HSE06 gives LiGaSn2P4 [I-4, no. 82] a calculated E_gap of 1.66 eV.
Measurements on In2Ge2O7 (C2/m) find a volume of 12.54 Å³/atom (diffraction). r2SCAN gives pyrochlore indium digermanate a volume per atom of 10.5 Å^3/atom.